calcium orthostannate (Ca2SnO4) (I4/mmm) (under an applied pressure of 16 GPa) was studied in PET-MAD-S 1.6 (machine-learned potential), where its average volume per atom equals 12.5 Å³ per atom. Experiment gives Ca2SnO4 (Pbam) at ambient pressure a volume of 13.02 Å³/atom (diffraction).
Within PBEsol, Ir2 O12 Sb5 (C2/m) is found to have an average volume per atom of 13.0 Å³ per atom.
Within PET-MAD-S 1.6 (machine-learned potential), Cd1 Pb5 S2 Se4 (P1) is found to have an average volume per atom of 27.8 Å³ per atom.
Within r²SCAN+D3(BJ), Nb1 S5 Te3 W3 (P3m1) ((0001) biaxial strain, ε = +1.5%) is found to have an average volume per atom of 21.3 Å³ per atom.
Within PBEsol, CoAuCu4Sn6 (P-3m1) (at 20 GPa) is found to have an average volume per atom of 16.1 Å³ per atom.
Within SevenNet-l3i5 (machine-learned potential), Pt1 Si1 Zr1 (P-62m) is found to have an average volume per atom of 16.6 Å³ per atom. In experiments on Pt1 Si1 Zr1 (Pnma), the volume is 16.17 Å³/atom (295 K, diffraction).
Within r²SCAN+D3(BJ), Mg1 O6 Sc2 Sn1 (P-3m1) is found to have an average volume per atom of 12.2 Å³ per atom.
Au4 Ti1 (I4/m) ((001) biaxial strain, ε = -2%) was studied in PBEsol, where its average volume per atom equals 16.4 Å³ per atom.
C4H9PO4S (Pc) ([001] axis strained uniaxially by +2%) was studied in r²SCAN+D3(BJ), where its average volume per atom equals 10.7 Å³ per atom.
Mg5 Zn1 (Amm2) ((100) biaxial strain, ε = +2%) was studied in r2SCAN, where its average volume per atom equals 21.4 Å³ per atom.
Ba3W2O9 (R-3m) (at 3 GPa) was studied in MACE-MPA-0+D3(BJ) (machine-learned potential), where its average volume per atom equals 14.2 Å³ per atom. As measured, Ba3W2O9 (R-3c) at ambient pressure has a volume of 14.80 Å³/atom (diffraction).
Within HSE06, Cu2 Ni5 Ti1 (I4/mmm) ((001) biaxial strain, ε = +0.8%) is found to have an average volume per atom of 11.3 Å³ per atom.
C3 Ge4 Si5 (P3m1) was studied in PBEsol, where its average volume per atom equals 15.8 Å³ per atom.
Within LDA, V1 W1 Zn1 (P3m1) is found to have an average volume per atom of 13.7 Å³ per atom.
Within PET-OMAD-S (machine-learned potential), Zn7HgSe7Te (P3m1) is found to have an average volume per atom of 23.8 Å³ per atom.
Within HSE06, Ag2 Ba1 S3 Se1 Si1 (Cmc21) is found to have an average volume per atom of 24.1 Å³ per atom.
Within r²SCAN+D3(BJ)-ATM, C11H7N (P21) (under an applied pressure of 6 GPa) is found to have an average volume per atom of 7.9 Å³ per atom. When C11H7N (P21) at ambient pressure is measured, the volume is 10.20 Å³/atom (100 K, diffraction).
Within PBEsol, Ge7SiC4 (P3m1) is found to have an average volume per atom of 14.9 Å³ per atom.
Be1 Cd1 Hg1 Se3 (P3m1) ((0001) biaxial strain, ε = +0.5%) was studied in r2SCAN, where its average volume per atom equals 25.2 Å³ per atom.
Within MACE-MPA-0 (machine-learned potential), Al4 Au1 Ni1 Sr2 (Amm2) ((001) biaxial strain, ε = -2%) is found to have an average volume per atom of 21.5 Å³ per atom.
Al5 Sb3 Se3 (Pmm2) was studied in HSE06, where its average volume per atom equals 28.4 Å³ per atom.
Ga2 S1 Te1 (P-3m1) ([1-100] axis strained uniaxially by -0.8%) was studied in HSE06+D3, where its average volume per atom equals 26.3 Å³ per atom.
antimony trifluoride (SbF3) (Fm-3m) was studied in PBEsol, where its average volume per atom equals 11.0 Å³ per atom. Experiment gives SbF3 (Ama2) a volume of 16.76 Å³/atom (diffraction).
Within LDA, As3 B4 N1 (P-43m) is found to have an average volume per atom of 11.1 Å³ per atom.
Within EAM (force field), Co4 Ni3 Pt1 (C2/m) ((100) biaxial strain, ε = -0.75%) is found to have an average volume per atom of 11.3 Å³ per atom.
lithium niobate-type zinc metagermanate was studied in rigid-ion Morse (force field), where its average volume per atom equals 9.4 Å³ per atom.
Within GFN1-xTB (tight binding), Se10 Ti1 W4 (P-3m1) is found to have an average volume per atom of 18.0 Å³ per atom.
Within r2SCAN, CaFePdGe2 (I-4m2) (remark: not the ground state) is found to have an average volume per atom of 18.2 Å³ per atom.
cesium sodium scandium chloride double perovskite (Fm-3m) ((001) biaxial strain, ε = +1%) was studied in HSE06, where its average volume per atom equals 30.2 Å³ per atom.
Within r²SCAN+D3(BJ)+SOC, Ag3 Au4 Pd1 (I4/mmm) ((001) biaxial strain, ε = -1.2%) is found to have an average volume per atom of 16.5 Å³ per atom.
Within PBEsol, Ba1 Br1 Te1 (Immm) is found to have an average volume per atom of 38.0 Å³ per atom.
Within r2SCAN, Al1 Cu1 Ir1 Zr1 (P-43m) is found to have an average volume per atom of 15.7 Å³ per atom.